First-principles data

compound  symmetry  case  method  V/N [A^3/atom]  experiment
BC2Mo2  Imm2, #44  -  optPBE-vdW  9.5  -
ClPrS  P4/nmm, #129  -  PET-OMat-S (machine-learned potential)  23.3  -
intermetallic NbPd2Al  P6_3/mmc, #194  -  GGA-PBEsol  15.9  -
MnP-type nickel monosilicide  -  -  GGA-PBEsol  11.8  volume 12.09 Å³/atom (diffraction)
Ga2VPO8  P-4  1 + 1 superlattice  r2SCAN meta-GGA  16.6  -
intermetallic Li2YAg  F-43m, #216  -  HSE06 hybrid DFT  21.5  -
CaMgLa2Ga8  P-4m2  2 + 2 superlattice  MACE-MPA-0 (machine-learned potential)  21.0  -
europium hydride chloride  P4/nmm, #129  -  r2SCAN meta-GGA  18.4  -
intermetallic NbVCrAl  Ama2, #40  -  GGA-PBEsol  14.1  -
Fe4Pt6CoNi  P4/mmm  2 + 2 superlattice  PET-OMat-S (machine-learned potential)  13.8  -
intermetallic Rh2PtAl4  R-3m, #166  -  r2SCAN meta-GGA  14.8  -
barium copper arsenide BaCuAs  P6_3/mmc, #194  -  PET-MAD-S 1.6 (machine-learned potential)  25.1  -
AsB2P  P-4m2, #115  4:4 superlattice  HSE06 hybrid DFT  12.5  -
intermetallic TiCrMn  I4mm, #107  -  GGA-PBEsol  12.2  -
intermetallic TaRh  P4/mmm, #123  -  GGA-PBEsol  15.4  -
MgCdZnHgSe4  Pm  2 + 2 superlattice  GGA-PBEsol  26.3  -